r²SCAN predicts that Zn2K3RbAs2H2 (#6) (under uniaxial strain of -3.6% in the [001] direction, other dimensions fixed) has a strain energy Es of 3.020 meV per atom and a σ (uniaxial, tension positive) of -1.026 GPa. HSE03 predicts that AgZn5Au2La4 (#42) (remark: doubtful: the cell and its end members may not have kept one structure) has a ΔE_mix vs. Pmm2 La2AuAg3 and Pmm2 La2AuZn3 of -5.908 meV per atom. GGA-PBEsol gives cesium calcium iodide (#63) (remark: without LO-TO splitting) a highest-frequency Γ mode without LO–TO splitting of 186 1/cm. PBEsol+U gives TiCd2O4 (#12) (remark: doubtful) a hole conductivity effective mass (directional harmonic mean) of 2.446 mₑ. MACE-MPA-0 (machine-learned potential) predicts that 4H hexagonal silver (+1.2% [11-20] uniaxial strain) (remark: without LO-TO splitting) has a highest-frequency Γ mode without LO–TO splitting of 146 1/cm. HSE gives Ir2YCa (#123) (remark: doubtful) an average band velocity magnitude at EF of 6.914 10⁵ m/s. SevenNet-l3i5 (machine-learned potential) predicts that PtHfO4 (#109) has a C44 of 71.73 GPa, a Poisson's ratio νH in the Hill approximation of 0.358, a polycrystalline longitudinal elastic wave velocity vl of 5.577 km/s, a shear sound speed (polycrystalline) of 2.626 km/s and a Debye temperature (elastic) of 382.8 K. In the lab, unstrained GeSe (gamma, hexagonal layered, P63mc) shows a highest zone-centre phonon of 269 cm⁻¹ (Raman spectroscopy). r2SCAN+rVV10 predicts that α-germanium selenide (-1% [010] uniaxial strain) (remark: without LO-TO splitting) has a highest-frequency Γ mode without LO–TO splitting of 238 1/cm. SevenNet-l3i5 (machine-learned potential) gives LaCaSe2 (#166) a polycrystalline shear modulus in the Voigt-Reuss-Hill approximation of 26.45 GPa, a VRH Young's modulus of 68.37 GPa, a C11 of 86.50 GPa, a C12 of 31.89 GPa, a C13 of 44.88 GPa and a C33 of 78.55 GPa. SevenNet-l3i5 (machine-learned potential) predicts that Al4NbTi (#38) (remark: without LO-TO splitting) has a highest-frequency Γ mode without LO–TO splitting of 343 1/cm. Experimentally, Zr3N4 (I-43d) has a volume of 10.94 Å³/atom (diffraction). AM05 predicts that zirconium(IV) nitride (#166) has an atomic volume of 12 Å3/atom. LDA predicts that In2Y2S (#166) (+2% equibiaxial strain in (0001)) has a theoretical band gap of 0.0 eV. r²SCAN gives Ba2Mg3Ge (R-3m) a DOS within ~0.2 eV of EF of 0.665 states/eV per atom. PET-OMAD-S (machine-learned potential) predicts that BaMgTe2 (Pnma) has a bulk modulus B0 of 30 GPa. r2SCANh predicts that BeCsBrCl2 (#9) (under uniaxial strain of +2.4% in the [100] direction, other dimensions fixed) has a theoretical band gap of 6.4 eV. HSE predicts that La2CaSe3 (#164) has a theoretical band gap of 0.0 eV.